{"formula": "La₂GeSiO₇", "sg": "Cm, no. 8", "xc": "MACE-MPA-0+D3(BJ) (machine-learned potential)", "mean atomic volume [Å3/atom]": 15.2}
{"formula": "Sn₃S₂Se", "sg": "Immm, no. 71", "xc": "GGA-PBE", "mean atomic volume [Å3/atom]": 26.3}
{"formula": "In5Cl9", "sg": "R-3c", "case": "-2.4% biaxial strain in the (0001) plane", "xc": "GGA-PBEsol", "remark": "doubtful", "harmonic average of the effective mass of holes over crystal directions [m_e]": 2.752}
{"formula": "ScSbSeTe2", "sg": "P21/m", "xc": "DFT-LDA", "CBM effective mass [m_e]": 0.58}
{"formula": "Al₅Cu₆", "sg": "C2/c, no. 15", "case": "+1% biaxial strain in the (001) plane", "xc": "GGA-PBEsol", "mean atomic volume [Å3/atom]": 14.4}
{"formula": "orthorhombic BaI2", "sg": "Pnma", "xc": "mBJ", "calculated band gap [eV]": 4.12}
{"formula": "HfSi₃C₄", "sg": "P3m1, no. 156", "xc": "MACE-MPA-0 (machine-learned potential)", "minimum optical phonon frequency ω_min at the Γ point (imaginary modes negative) [cm⁻¹]": 66.62}
{"formula": "MoV₃O₆", "sg": "R3, no. 146", "case": "-1.2% uniaxial strain along [0001]", "xc": "GGA-PBE", "remark": "doubtful", "mean atomic volume [Å3/atom]": 10.1}
{"formula": "cobalt chloride", "sg": "P3̄m1, no. 164", "xc": "GGA-PBEsol", "largest single-site spin moment (m_max) [Bohr magnetons]": 2.450, "measured": "CoCl2 (rhombohedral, R-3m): ordered moment 3.1 μB (for Co, neutron diffraction)"}
{"formula": "In₃Lu", "sg": "Pm3̄m, no. 221", "xc": "PET-OMat-S (machine-learned potential)", "minimum optical phonon frequency ω_min at the Γ point (imaginary modes negative) [cm⁻¹]": 80.25}
{"formula": "L12 Ni₃Pt", "xc": "GGA-PBE", "remark": "without LO-TO splitting", "top zone-centre optical mode [cm⁻¹]": 246}
{"formula": "tin monoxide", "sg": "Fm3̄m, no. 225", "xc": "WC", "bulk modulus [GPa]": 112, "measured": "SnO (P4/nmm): bulk modulus 35 GPa"}
{"formula": "rock-salt calcium sulfide", "xc": "PBE+D3(BJ)", "calculated band gap [eV]": 2.26, "measured": "band gap 4.43 eV (NaCl type, single crystal, 2 K, indirect, X conduction band to Γ valence band)"}
{"formula": "HgZn4Se3Te2", "sg": "R3m", "xc": "Stillinger-Weber (force field)", "arithmetic mean of the Voigt and Reuss shear moduli [GPa]": 25.38, "Young's modulus (Voigt–Reuss–Hill average) [GPa]": 67.66, "C11 [GPa]": 115.0, "C12 [GPa]": 55.74, "C13 [GPa]": 44.60, "C33 [GPa]": 94.37}
{"formula": "orthorhombic cesium tin bromide", "xc": "DFT-LDA", "mean atomic volume [Å3/atom]": 33.7}
{"formula": "hcp cobalt", "sg": "P6₃/mmc, no. 194", "case": "-1.2% biaxial strain in the (0001) plane", "xc": "GGA-PBEsol", "net magnetization [μB/atom]": 1.56, "measured": "unstrained Co (P63/mmc): saturation moment per atom 1.72 μB (from saturation magnetisation)"}
{"formula": "Zr₂MgO₅", "sg": "Cmcm, no. 63", "case": "at 5 GPa", "xc": "PET-MAD-S 1.6 (machine-learned potential)", "mean atomic volume [Å3/atom]": 13.0}
{"formula": "zinc-blende BP", "sg": "F-43m", "xc": "PBE0", "calculated direct band gap [eV]": 5.077, "measured": "BP (F-43m): smallest direct gap 4.25 eV (film, photo- and electroreflectance)"}
{"formula": "Al₄TeSe₂S", "sg": "P3m1, no. 156", "xc": "SevenNet-0+D3(BJ) (machine-learned potential)", "arithmetic mean of the Voigt and Reuss shear moduli [GPa]": 14.88, "Young's modulus (Voigt–Reuss–Hill average) [GPa]": 38.44, "C11 [GPa]": 67.76, "C12 [GPa]": 24.49, "C13 [GPa]": 13.76, "C33 [GPa]": 45.66}
{"formula": "Mg3Cd", "sg": "Pm-3m", "case": "+0.8% uniaxial strain along [001]", "xc": "PBEsol+SOC", "calculated band gap [eV]": 0.00}
{"formula": "InSnCu₄", "sg": "F4̄3m, no. 216", "case": "at 8 GPa", "xc": "r²SCAN", "remark": "doubtful", "electronic density of states near the Fermi level (within about 0.2 eV) [states/eV per atom]": 0.231}
{"formula": "Al₄ScBN₆", "sg": "P3m1, no. 156", "case": "at 3 GPa", "xc": "GGA-PBEsol", "relative volume variation [%]": -1.488}
{"formula": "ZnK₄P₂", "sg": "R3̄m, no. 166", "case": "on the lattice of K4CdP2", "xc": "HSEsol", "calculated band gap [eV]": 1.48}
{"formula": "fluorite-type CoSi2", "sg": "Fm-3m", "case": "-4.5% biaxial strain in the (001) plane, other dimensions held", "xc": "WC", "electronic density of states near the Fermi level (within about 0.2 eV) [states/eV per atom]": 0.309, "mean carrier speed at the Fermi energy [10⁵ m/s]": 7.942}
{"formula": "KMnAs3O9", "sg": "P-6c2", "xc": "r²SCAN", "net magnetization [μB/atom]": 0.00}
{"formula": "SiGe", "sg": "R-3m", "xc": "MS2", "remark": "without LO-TO splitting", "top zone-centre optical mode [cm⁻¹]": 505, "measured": "Si0.5Ge0.5 (diamond-type random alloy, Fd-3m): highest zone-centre phonon 490 cm⁻¹ (film, 300 K, Raman scattering)"}
{"formula": "HfZrGe2", "sg": "P4/mmm", "xc": "LAK", "formation energy from the elements [eV/atom]": -0.62}
{"formula": "CdPbSSe", "sg": "P3m1, no. 156", "case": "-0.5% uniaxial strain along [11-20]", "xc": "r²SCAN", "mean atomic volume [Å3/atom]": 25.0}
{"formula": "IrPd", "sg": "P-3m1", "xc": "DFT-LDA", "mean atomic volume [Å3/atom]": 14.0}
{"formula": "SnSi₅C₂Ge₄", "sg": "Pm, no. 6", "case": "-0.5% biaxial strain in the (001) plane", "xc": "GGA-PBEsol", "maximum distance from Si to its first-shell neighbors [Å]": 2.501, "strain component in the direction normal to (001) [%]": 0.385}
{"formula": "Mg2OsH6", "sg": "Fm-3m", "case": "+3% biaxial strain in the (111) plane", "xc": "GGA-PBEsol", "strain energy E_s [meV per atom]": 7.178, "⟨σ_∥⟩ (tension positive) [GPa]": 4.742}
{"formula": "Ni₈CoFe₃", "sg": "P2/m, no. 10", "case": "+2.25% uniaxial strain along [001]", "xc": "GGA-PBE", "mean atomic volume [Å3/atom]": 11.2}